{"compound": "orthorhombic V4CN3", "space_group": "Pmm2", "system": "in the Ta4CN3 lattice", "method": "PBEsol+SOC", "density of states N(E) averaged over approximately E_F ± 0.2 eV [states/eV per atom]": 0.802}
{"compound": "monoclinic VRh", "space_group": "P2/m", "system": "(001)-plane biaxial strain: +2%", "method": "DFT-PBEsol", "density of states N(E) averaged over approximately E_F ± 0.2 eV [states/eV per atom]": 0.779, "ΔE vs. the undeformed cell [meV per atom]": 14.61, "mean in-plane stress (negative in compression) [GPa]": 8.286}
{"compound": "tetragonal BaAlGaSn2", "space_group": "I-4m2", "system": "in the BaMgGaSn2 lattice", "method": "DFT (LDA)", "density of states N(E) averaged over approximately E_F ± 0.2 eV [states/eV per atom]": 0.384}
{"compound": "C2GeSi2", "space_group": "R-3m", "method": "TM", "density of states N(E) averaged over approximately E_F ± 0.2 eV [states/eV per atom]": 0.190}
{"compound": "Hf2Co", "space_group": "P-3m1", "method": "DFT (LDA)", "density of states N(E) averaged over approximately E_F ± 0.2 eV [states/eV per atom]": 1.194}
{"compound": "cubic SrCaCdGa", "space_group": "F-43m", "method": "DFT-PBEsol", "density of states N(E) averaged over approximately E_F ± 0.2 eV [states/eV per atom]": 0.626, "avg. Fermi velocity v_F [10⁵ m/s]": 6.095, "Hill-averaged shear modulus G_H [GPa]": 20.43, "Hill-averaged Young's modulus [GPa]": 51.26, "c11 [GPa]": 49.79, "c12 [GPa]": 27.33}
{"compound": "rock-salt HfC", "system": "(111)-plane biaxial strain: +2%", "method": "GW (G0W0@PBE)", "density of states N(E) averaged over approximately E_F ± 0.2 eV [states/eV per atom]": 0.130}
{"compound": "orthorhombic NiSi2", "space_group": "Pnnm", "method": "r2SCAN+rVV10", "density of states N(E) averaged over approximately E_F ± 0.2 eV [states/eV per atom]": 0.272}
{"compound": "tetragonal YZnIn2", "space_group": "P4/mmm", "method": "AM05", "density of states N(E) averaged over approximately E_F ± 0.2 eV [states/eV per atom]": 0.305, "avg. Fermi velocity v_F [10⁵ m/s]": 8.598}
{"compound": "rhombohedral GeSi7C2", "space_group": "R3m", "method": "AM05", "density of states N(E) averaged over approximately E_F ± 0.2 eV [states/eV per atom]": 0.105}
{"compound": "rhombohedral In3AlSb2As2", "space_group": "R3m", "system": "(0001)-plane biaxial strain: +2.4%", "method": "DFT (LDA)", "density of states N(E) averaged over approximately E_F ± 0.2 eV [states/eV per atom]": 0.043}
{"compound": "rhombohedral In4BP4Sb", "space_group": "R3m", "system": "under 3 GPa", "method": "optPBE-vdW", "remark": "doubtful", "density of states N(E) averaged over approximately E_F ± 0.2 eV [states/eV per atom]": 0.149}
{"compound": "tetragonal FePt", "space_group": "P4/nmm", "experiment": "FePt (P4/mmm): ordered moment = 2.8 μB (for Fe)", "method": "TM", "density of states N(E) averaged over approximately E_F ± 0.2 eV [states/eV per atom]": 0.709, "avg. Fermi velocity v_F [10⁵ m/s]": 4.084, "near-E_F spin polarization [%]": -43.60, "largest single-site spin moment (m_max) [Bohr magnetons]": 2.883}
{"compound": "trigonal TiWSSe3", "space_group": "P3m1", "method": "SCAN", "density of states N(E) averaged over approximately E_F ± 0.2 eV [states/eV per atom]": 0.318}
{"compound": "hexagonal Hf5Zn", "space_group": "P-62m", "method": "DFT-HSE06", "density of states N(E) averaged over approximately E_F ± 0.2 eV [states/eV per atom]": 0.395}
{"compound": "trigonal ZnNbF6", "space_group": "P312", "method": "MS1", "density of states N(E) averaged over approximately E_F ± 0.2 eV [states/eV per atom]": 1.387}
{"compound": "cubic TiCo2Ge", "space_group": "Fm-3m", "system": "in the TiCo2Si lattice", "method": "DFT-PBEsol", "density of states N(E) averaged over approximately E_F ± 0.2 eV [states/eV per atom]": 0.502, "avg. Fermi velocity v_F [10⁵ m/s]": 2.317, "near-E_F spin polarization [%]": 4.59, "largest single-site spin moment (m_max) [Bohr magnetons]": 0.969}
{"compound": "cubic ScRhNiGa", "space_group": "F-43m", "method": "BLYP", "density of states N(E) averaged over approximately E_F ± 0.2 eV [states/eV per atom]": 0.802, "avg. Fermi velocity v_F [10⁵ m/s]": 3.762}
{"compound": "L10 AuCu", "space_group": "P4/mmm", "method": "DFT-HSE06", "density of states N(E) averaged over approximately E_F ± 0.2 eV [states/eV per atom]": 0.188, "avg. Fermi velocity v_F [10⁵ m/s]": 13.34}
{"compound": "Sc2NiSb", "space_group": "Amm2", "method": "DFT-r2SCAN", "density of states N(E) averaged over approximately E_F ± 0.2 eV [states/eV per atom]": 0.512, "avg. Fermi velocity v_F [10⁵ m/s]": 3.228}
{"compound": "Ba2ZrNbO6", "space_group": "Fm-3m", "method": "DFT-HSE06", "density of states N(E) averaged over approximately E_F ± 0.2 eV [states/eV per atom]": 0.174}
{"compound": "FeAl2Si", "space_group": "P63/mmc", "method": "DFT (LDA)", "density of states N(E) averaged over approximately E_F ± 0.2 eV [states/eV per atom]": 0.363}
{"compound": "tetragonal BaMg", "space_group": "P4/mmm", "method": "BLYP", "density of states N(E) averaged over approximately E_F ± 0.2 eV [states/eV per atom]": 0.786, "avg. Fermi velocity v_F [10⁵ m/s]": 5.553, "polarization-averaged intraband plasma energy [eV]": 3.960, "ρ_0λ averaged over transport directions [10⁻¹⁶ Ω m²]": 18.78}
{"compound": "tetragonal TiNbRuAl5", "space_group": "P4/mmm", "method": "DFT-HSE06", "density of states N(E) averaged over approximately E_F ± 0.2 eV [states/eV per atom]": 0.480}